Q: What does SCAN+rVV10 give for HfAgGa (space group P-6m2)?
A: The density of states within about 0.4 eV of the Fermi energy is 0.487 states/eV per atom.

Q: What does PBEsol give for Pt2CdGa (space group P4/mmm)?
A: The density of states within about 0.2 eV of the Fermi energy is 0.279 states/eV per atom, the Fermi velocity averaged over the Fermi surface is 8.488 10⁵ m/s, the polycrystalline shear modulus in the Voigt-Reuss-Hill approximation is 45.77 GPa, the isotropic Young's modulus in the Voigt–Reuss–Hill (VRH) scheme is 126.5 GPa, the C11 is 246.9 GPa and the C12 is 121.9 GPa.

Task: estimate the r²SCAN result for La4Pb3SiO4 (space group I4mm).
Answer: compression modulus 64 GPa

Q: What does mTASK give for Sr6SiO8 (space group Fm-3m)?
A: The hole conductivity effective mass (directional harmonic mean) is 1.279 m_e.

Q: What does PBEsol give for Sc6Al2BO (space group Fm-3m)?
A: The electron-phonon resistivity at 300 K is 26.6 μΩ·cm.

Task: estimate the AM05 result for Si2GeSn (space group P3m1) ((10-10) biaxial strain, ε = -3%).
Answer: density of states within about 0.2 eV of the Fermi energy 0.148 states/eV per atom, unscreened plasma energy averaged over polarisation directions 1.817 eV and orientation-averaged ρλ product 67.60 10⁻¹⁶ Ω m²

Task: estimate the RPA@r²SCAN result for MoSiC2 (space group R3m).
Answer: E_form 0.32 eV per atom

Q: What does PBEsol give for Yb2BiTe (space group R-3m) (remark: doubtful)?
A: The density of states within about 0.2 eV of the Fermi energy is 4.279 states/eV per atom and the Fermi velocity averaged over the Fermi surface is 0.621 10⁵ m/s.

Task: estimate the LAK result for IrPt2 (space group P-3m1).
Answer: density of states within about 0.2 eV of the Fermi energy 1.488 states/eV per atom and Fermi velocity averaged over the Fermi surface 3.895 10⁵ m/s

Q: What does PBEsol give for Rb2SBr6 (space group Fm-3m)?
A: The E_form is -1.00 eV per atom.

Task: estimate the PBEsol result for YSc5AlN7 (space group R3m).
Answer: lowest zone-center optical phonon frequency (negative if imaginary) 86.94 cm-1

Task: estimate the r²SCAN result for Ga3Al2P3Sb2 (space group Imm2) (-3% biaxial strain in the (001) plane, other dimensions held).
Answer: mean nearest-neighbour (NN) spacing 2.374 angstrom, shortest Sb–X distance (X in the first shell) 2.545 angstrom and longest Sb–neighbour distance in the first coordination sphere 2.598 angstrom

Task: estimate the HSE06 result for Cu2In2S3Te (space group C2).
Answer: calculated band gap 1.16 eV

Task: estimate the PBEsol result for Zr3VN4 (space group Pmm2).
Answer: Debye temperature from elastic constants 658.3 K

Q: What does PET-OMAD-S (machine-learned potential) give for Ca2PtZn (space group Amm2)?
A: The cell volume per atom is 23.6 Å³/atom.

Task: estimate the r²SCAN result for ZrTiCl4F2 (space group I4/mmm).
Answer: cell volume per atom 25.0 Å³/atom

Q: What does Stillinger-Weber (force field) give for Hg5Se2Te3 (space group R3m)?
A: The compression modulus is 46 GPa.

Task: estimate the SOGGA result for CaCuO2 (space group P4/mmm) ((100) biaxial strain, ε = +2%).
Answer: lowest zone-center optical phonon frequency (negative if imaginary) 74.91 cm-1

Task: estimate the LDA result for Bf-TiB.
Answer: cell volume per atom 10.2 Å³/atom
In experiments on TiB (Pnma), the volume is 10.67 Å³/atom (diffraction).

Q: What does PET-OMAD-S (machine-learned potential) give for L11 PtCu (space group R-3m) ((11-20) biaxial strain, ε = +4.5%) (remark: without LO-TO splitting)?
A: The highest optical phonon frequency at Γ is 192 cm-1.

Task: estimate the HSE12s result for LiBa2CuAs2 (space group P-6m2).
Answer: calculated lowest direct band-gap energy E_dir 1.072 eV

Q: What does PBEsol give for LiInO2 (space group R-3m)?
A: The E_form is -1.81 eV per atom.

Task: estimate the HSE06+D3 result for 3R-MoSe2 (space group R3m) (-3% uniaxial strain along [11-20]).
Answer: mean ε_trans 0.659 %

Q: What does r²SCAN give for Zr2Pt2GaSb (space group I-42d) (remark: doubtful)?
A: The electron effective mass is 0.96 m_e.